Calculated properties

formula & space group & case & functional & remark & result & expt. \\
\hline
CuPt-ordered In0.5Ga0.5As & - & - & PBE+D3(BJ) & doubtful: it includes the strain energy of another functional's geometry & formation energy from the elements -0.21 eV per atom & - \\
hexagonal ordered AlSe0.5S0.5 & P6_3mc, #186 & - & optB88-vdW & - & calculated bandgap energy 1.30 eV & - \\
tetragonal ordered In0.5Ga0.5N & I-42d, #122 & neutral gallium monovacancy, 32-atom simulation cell & DFT (r2SCAN) & - & total magnetic moment per cell 3 Bohr magnetons; largest single-site spin moment (m_max) 0.496 Bohr magnetons & - \\
trigonal ordered Ga0.5Al0.5BN2 & P3m1, #156 & (11-20) slab, t_film = 4.3 Å & PBE0@PBE & - & IP 6.25 eV & - \\
NbCrGe & P-62m & (10-10) surface, 11.6 Å film & DFT (r2SCAN) & doubtful & DOS within ~0.2 eV of EF 0.708 states/eV per atom & - \\
Mo6CoNiB6 & C2/m & - & DFT-PBEsol & - & average nearest-neighbor distance around Co (CN = 4) 2.046 Å; average nearest-neighbor distance around Ni (CN = 4) 2.065 Å & - \\
monoclinic SnGeSi & Cm, #8 & - & hybrid DFT (HSE06) & doubtful: the step to a band edge, which was taken from another method's bands, may not hold here & calculated minimum direct energy gap 0.676 eV & - \\
tetragonal Mn2Co3Ni3 & P-4m2, #115 & substitutional zinc on the nickel site (next to 4 Co, 4 Mn and 4 Ni), doped with 16.7% zinc & DFT-PBE & doubtful & spin polarisation of the electronic states near the Fermi level -11.45 %; total magnetic moment per cell 22.7 Bohr magnetons & - \\
WTaS3Se & P3m1 & neutral Ta interstitial, 24-atom cell & PBE+D3(BJ) & - & DOS within ~0.4 eV of EF 0.315 states/eV per atom & - \\
TiO2(B) & C2/m & (100) surface, 11.7 Å film & HSE03 & - & calculated minimum direct energy gap 4.288 eV & bulk TiO2 (anatase, I41/amd): smallest direct gap = 3.98 eV (experiment quoted from earlier work) \\
monoclinic Ti3CuAl2 & P2/m, #10 & (001) slab, t_film = 20.4 Å & DFT-PBE & - & surface energy 1.75 J/m^2 & - \\
rhombohedral Ge2SiC & R3m, #160 & (11-20) slab, t_film = 8.8 Å & SevenNet-l3i5 (machine-learned potential) & - & surface energy 0.76 J/m^2 & - \\
monoclinic AlInGaAs3 & Cc, #9 & - & DFT-PBEsol & - & density ρ 4.922 g/cm3; mean distance to the closest neighbouring atom 2.483 Å; a 7.115 Å; unit-cell parameter b 12.34 Å; unit-cell parameter c 7.115 Å; lattice angle β of the conventional cell 109.5 deg & - \\
orthorhombic Re3N & Amm2, #38 & substitutional tin on the rhenium site (12-fold site), doped at 1 in 24, biaxially strained by +3% in the (11-20) plane & DFT-PBEsol & - & DOS within ~0.4 eV of EF 0.509 states/eV per atom & - \\
MnBi2Te4 & - & substitutional germanium on the manganese site in a sheet, 1 in every 4 substituted & DFT (LDA) & - & conduction band minimum below the vacuum level 4.26 eV & - \\
tetragonal ScTaO4 (scandium orthotantalate) & I-4m2, #119 & substitutional nitrogen on the oxygen site (next to 1 Sc and 2 Ta), 1 in every 20 substituted & DFT-PBE & doubtful: it includes the strain energy of another functional's geometry & substitution energy E_sub 5.10 eV & - \\